Computed values

Compound	Space group	System	Method	Remark	Result	measured
GaInNSb	P4/mmm	-	LDA	-	density of states N(E) averaged over approximately E_F ± 0.2 eV 0.552 states/eV per atom; ⟨v_F⟩ 6.872 10⁵ m/s	-
zinc-blende aluminium phosphide	F-43m	-	RPBE+D4	without LO-TO splitting	highest optical phonon frequency at Γ 453 cm-1	zone-centre TO phonon 54.6 meV (300 K)
KLaHfNbO₆	F-43m	-	PBEsol	-	formation energy from the elements -3.0 eV per atom	-
potassium titanium selenide KTiSe₂	R3m	-	rSCAN	doubtful: it includes the strain energy of another functional's geometry	formation energy from the elements -1.4 eV per atom	-
vanadium molybdenum nitride VMoN₂	P6₃/mmc	on the lattice of CrMoN2	AM05	-	density of states N(E) averaged over approximately E_F ± 0.2 eV 0.281 states/eV per atom	-
tantalum niobium sulfide TaNbS₅	Pmm2	-	PBE	-	effective mass of electrons 1.01 mₑ	-
CdSeMoO₆	-	2D sheet	r2SCAN	-	ionisation energy 8.9 eV	-
YSi₂TaO₈	I-4m2	+1% uniaxial strain along [100]	HSE06@PBE	-	theoretical minimum vertical band gap 5.484 eV	-
HYO₂	Pmn2₁	-	PET-OMAD-S (machine-learned potential)	-	mean atomic volume 11 Å³/atom	-
HfNbO4	I41md	-	PBE	-	theoretical bandgap 0.0 eV	-
SrSbP	P4/nmm	+0.8% biaxial strain in the (001) plane	PBE+D3	doubtful: the k-mesh, or the interpolation on it, may be too coarse	density of states N(E) averaged over approximately E_F ± 0.2 eV 0.101 states/eV per atom	-
indium monobismuthide	Pm-3m	-	LDA	doubtful: it includes the strain energy of another functional's geometry	relative energy vs. the F-43m polymorph 2.62 meV/atom	-
Y4GaAlAs6	P3m1	-	PBEsol	-	hole effective mass (harmonic mean over directions) 0.206 mₑ	-
SnSi₇C₈	P3m1	-1.2% biaxial strain in the (0001) plane	r2SCAN	-	strain along the (0001) plane normal 0.251 %	-
rock-salt thallous iodide	-	-	r2SCAN	-	effective mass of electrons 0.31 mₑ	-
diindium sulfide	Pn-3m	-	PET-MAD-S 1.6 (machine-learned potential)	-	formation energy from the elements 0.3 eV per atom	-
RePt3SSe7	P3m1	-	GFN1-xTB (tight binding)	-	lowest zone-center optical phonon frequency (negative if imaginary) -96.79 cm-1	-
Sc₂O₂Se	I4/mmm	-	PBE	-	theoretical bandgap 1.2 eV	-
BaCo3Mn4O12	Im-3	-	PBE+U	-	formation energy from the elements -1.8 eV per atom	-
Tl₂NCl	Pmn2₁	on the lattice of In2NCl	rev-vdW-DF2	-	average distance from each atom to its closest neighbor 2.585 angstrom; average distance from the Tl site to the atoms in its nearest-neighbour shell 2.718 angstrom	-
W2PtGe5	P4/mmm	-	PET-OMat-S (machine-learned potential)	without LO-TO splitting	highest optical phonon frequency at Γ 169 cm-1	-
wurtzite beryllium sulphide	-	at 10 GPa	PBEsol	without LO-TO splitting	highest optical phonon frequency at Γ 676 cm-1	-
wurtzite indium(III) antimonide	P6₃mc	-	PBE+D3	without LO-TO splitting	highest optical phonon frequency at Γ 173 cm-1	InSb (F-43m): highest zone-centre phonon 184.8 cm⁻¹
Ga₄Al₂P₃Sb₃	P-4m2	-	GW (G0W0 from PBE)	-	theoretical bandgap 0.8 eV	-
CdPb3Cu2O6	P4mm	on the lattice of CdSn3Cu2O6	r2SCAN	-	density of states N(E) averaged over approximately E_F ± 0.4 eV 0.211 states/eV per atom; degree of spin polarisation around E_F -7.97 %	-
titanium orthosilicate	C2	-	r2SCAN	doubtful	effective mass of electrons 6.83 mₑ	-
SnSi₄Ge₅	R3m	+0.8% uniaxial strain along [0001]	PBEsol	-	theoretical bandgap 0.0 eV	-
Cd5Se2Te3	I-4m2	-	RPBE	-	mean atomic volume 35 Å³/atom	-
potassium chromium aluminum oxide K₂Cr₂Al₂O₇	P-3m1	-	PBE+U	-	unit-cell parameter a 5.869 angstrom; lattice constant c 8.762 angstrom	-
aluminum trifluoride	Pm-3m	-	PBE	-	crystallographic density D_x 2.853 g/cm³; average distance from each atom to its closest neighbor 1.828 angstrom; unit-cell parameter a 3.656 angstrom; mean Al-site bond distance (CN = 6) 1.828 angstrom	AlF3 (R-3c): density 3.07 g/cm³ (288 to 298 K)
Nb2CN	P4/mmm	+1.5% uniaxial strain along [100]	r2SCAN	-	density of states N(E) averaged over approximately E_F ± 0.2 eV 0.437 states/eV per atom; ⟨v_F⟩ 7.947 10⁵ m/s; E_strain 3.304 meV/atom; uniaxial stress (tension positive) 6.418 GPa	-
YbTlSSe	R3m	-	MACE-MPA-0 (machine-learned potential)	-	formation energy from the elements -1.1 eV per atom	-